orthoferrite FeYbO$_3$ (Pnma) by B3LYP => calculated E$_g$ 3.26 eV; vs observed: optical gap 2.1 eV (orthorhombic)
perovskite KZnF3 (Pm-3m) by LDA (remark: of the electrons alone, at long wavelengths) => RI 1.57, double refraction 0.000; vs observed: refractive index 1.53 (at 589 nm)
CeB6 (Pm-3m) by revPBE+D3 => K$_0$ 175 GPa; vs observed: bulk modulus 166 GPa (CaB6 type)
olivine FeLiPO$_4$ by revPBE+D3 (remark: D3 may have made this false) => mean atomic volume 10.4 A^3/atom; vs observed: volume 10.41 Å³/atom (diffraction)
cubic FeS$_2$ by r²SCAN0 => a 5.463 Å; vs observed: a = 5.418 Å (pyrite)
orthorhombic Bi$_2$S$_3$ by PBE => a 11.865 Å, lattice constant b 4.019 Å, cell parameter along the c axis 11.191 Å; vs observed: a = 11.345, b = 3.994, c = 11.193 Å (diffraction, on the paper's own axes)
tetragonal Pb$_2$CsBr$_5$ by r²SCANh => modulus of elasticity in shear (isotropic) 8.94 GPa, polycrystalline elastic modulus E 22.2 GPa, ν$_{iso}$ 0.244, elastic stiffness constant C$_{11}$ 31.4 GPa, elastic stiffness constant C$_{12}$ 18.6 GPa, elastic stiffness constant C$_{13}$ 7.4 GPa
hcp Zn (P6$_3$/mmc) by vdW-DF-cx => elastic stiffness constant C$_{33}$ 70.0 GPa, elastic stiffness constant C$_{44}$ 36.7 GPa, elastic stiffness constant C$_{66}$ 72.6 GPa; vs observed: C33 61.8 GPa (hcp (Mg type), single crystal), C44 37.9 GPa (hexagonal, single crystal), C66 63.6 GPa (hexagonal, single crystal, 298 K)
Ga$_2$Na$_2$GeS$_6$ (Fdd2) by OFR2 => a 12.550 Å, lattice constant b 22.432 Å, cell parameter along the c axis 7.226 Å; vs observed: a = 12.405, b = 22.73, c = 7.274 Å (293 K, diffraction, on the paper's own axes)
GdPd3 (Pm-3m) by r²SCAN+D3 => a 4.087 Å; vs observed: a = 4.092 Å (cubic AuCu3 type, 300 K, powder X-ray diffraction)
ZrCuRbS$_3$ (Cmcm) by r2SCAN => cohesive energy (E$_c$) 4.68 eV per atom
Ga$_4$Pb$_4$GeS$_{12}$ (P$\bar{4}$2$_1$c), using the r²SCAN-relaxed structure by DD-RSH-CAM with spin-orbit coupling => calculated E$_g$ 3.12 eV; vs observed: band gap 2.35 eV (tetragonal, approximate)
TaCl5 (C2/m) by PBE0 => ΔE$_f$ -1.48 eV per atom; vs observed: formation enthalpy -860.4 kJ/mol (298 K)
galena (PbS) (Fm-3m) by BEEF-vdW => ΔE$_f$ -0.59 eV per atom; vs observed: formation enthalpy -100.4 kJ/mol (298 K)
InTiPd$_2$ (Fm$\bar{3}$m) by HSE06 => a 6.412 Å; vs observed: a = 6.365 Å
NbF$_5$ (C2/m) by r²SCAN+D3 => ΔE$_f$ -3.33 eV per atom; vs observed: formation enthalpy -1814 kJ/mol, or -3.133 eV per atom (at 298 K, by fluorine combustion calorimetry)